First-principles data

HSE06 hybrid DFT gives trigonal MnHfSb₂(101̄0) (P3̄m1) (film thickness 13.7 Å) a calculated bandgap of 0.0 eV. HSE06 hybrid DFT predicts that Y2Mg3SiGe (P-1) has a calculated bandgap of 0.0 eV. HSE06 hybrid DFT gives orthorhombic Rh₅Sn(010) (Cmmm) (film thickness 11.6 Å) a calculated bandgap of 0.0 eV. r²SCAN+rVV10 gives a freestanding sheet of hexagonal tungsten ditelluride (P6̄m2) (2-layer-thick film) a calculated bandgap of 1.1 eV. Experiment gives WTe2 (1T' monolayer, Pmn21) a band gap of 0.06 eV (monolayer, film, ARPES). N12 predicts that tetragonal Ta₂Nb₅ (I4/mmm) has a calculated bandgap of 0.0 eV. HSE06 hybrid DFT gives tetragonal NiHfAs₂(100) (P4/nmm) (film thickness 7.6 Å) a calculated bandgap of 0.0 eV. HSE06 hybrid DFT predicts that the (100) surface of Fe7Co (I4/mmm) (9.9 Å film) has a calculated bandgap of 0.0 eV. HSE03 predicts that tetragonal Li₂BaAs₂(100) (I4/mmm) (film thickness 9.0 Å) has a calculated bandgap of 0.6 eV. HSE12s predicts that cubic IrCo₂Ga(110) (F4̄3m) (film thickness 6.2 Å) has a calculated bandgap of 0.0 eV. optB88-vdW predicts that tetragonal TaW₃Mo₂ (P4/mmm) has a calculated bandgap of 0.0 eV. HSE06 hybrid DFT predicts that tetragonal PdAgSn₄ (P4/mmm) has a calculated bandgap of 0.0 eV. mBEEF predicts that rhombohedral NaLiMgCoF₆ (R3) (remark: doubtful: the cell isn't fully relaxed) has a calculated bandgap of 1.9 eV. MGGAC predicts that the (0001) surface of In2Te (P-3m1) (22.1 Å film) has a calculated bandgap of 0.0 eV. HISS gives orthorhombic Rb₂VCl₃F(100) (Immm) (film thickness 6.3 Å) (remark: not the ground state) a calculated bandgap of 3.4 eV. PBEsol+DMFT gives tetragonal ordered Hf₀.₅Zr₀.₅TiMnRu (P4̄m2) a calculated bandgap of 0.0 eV. r²SCAN+rVV10 predicts that cubic HfPdAgIn(110) (F4̄3m) (film thickness 9.3 Å) has a calculated bandgap of 0.0 eV. DFT-LDA predicts that hexagonal KZnSb(112̄0) (P6̄m2) (film thickness 6.7 Å) has a calculated bandgap of 0.5 eV. HISS predicts that the (010) surface of Sr3Au4Al2 (C2/m) (9.1 Å film) has a calculated bandgap of 0.0 eV. HSE06 hybrid DFT gives monoclinic ZrCoSi (P2₁/m) a calculated bandgap of 0.0 eV. HISS gives hexagonal ZrAuCu(112̄0) (P6̄m2) (film thickness 11.2 Å) a calculated bandgap of 0.0 eV. HSE06 hybrid DFT predicts that tetragonal Na₂BaSiSe₄ (I4̄2m) has a calculated bandgap of 3.2 eV. r2SCAN meta-GGA gives monoclinic InGaAl₄P₂As₄ (C2/m) a calculated bandgap of 0.0 eV. AM05 gives the (100) surface of FeCo4Ni8 (C2/m) (3.9 Å film) a calculated bandgap of 0.0 eV. r²SCAN+D3(BJ) gives orthorhombic scandium(III) selenide(001) (Fddd) (film thickness 22.8 Å) a calculated bandgap of 1.1 eV. In experiments on bulk Sc2Se3 (Fddd), the band gap is 2.13 eV.